Calculated properties

α-Al2O3 (R-3c), neutral O vacancy, 40-atom cell by GGA-PBE → computed maximum gap around the Fermi energy 3.890 eV, computed energy gap between occupied and unoccupied states 3.890 eV [measured: undoped Al2O3 (R-3c): band gap 9.57 eV (at an unstated temperature, by vacuum ultraviolet spectroscopy)]
GeBi2Te4 (R3m) by r²SCAN → computed maximum gap around the Fermi energy 0.490 eV, computed energy gap between occupied and unoccupied states 0.490 eV [measured: GeBi2Te4 (R-3m): band gap 0.2 eV (0 K)]
GaP (I-4m2), point defect Zn_Ga, under +1.5% of biaxial strain in the (001) plane, 6.25% Zn by PBE+D3(BJ) → computed maximum gap around the Fermi energy 1.357 eV, computed energy gap between occupied and unoccupied states 0.000 eV [measured: GaP (F-43m): band gap 2.25 eV (p-type)]
ZnMgGe2O6 (R3) by HSE06@PBE → computed maximum gap around the Fermi energy 4.867 eV, computed energy gap between occupied and unoccupied states 4.867 eV